Q: What does DFT-PBEsol give for silicon(IV) oxide [No. 227]?
A: The theoretical smallest direct gap is 5.488 eV.
Experimentally, SiO2 (P42/mnm) has an optical gap of 8.75 eV (single crystal, 290 K, optical absorption threshold).

Task: estimate the hybrid DFT (HSE06) result for ordered Hf0.25Ti0.75O2 [No. 65] ((001) in-plane biaxial strain of +0.5%).
Answer: theoretical smallest direct gap 3.667 eV

Task: estimate the PBE0@PBE result for Cs2RbF3 [No. 139] ((110) in-plane biaxial strain of -1.2%).
Answer: theoretical smallest direct gap 8.181 eV

Q: What does hybrid DFT (HSE06) give for a freestanding sheet of WMoS2Se2 (uniaxial Δa/a0 = +0.8%, with a the shortest lattice vector)?
A: The theoretical smallest direct gap is 1.974 eV.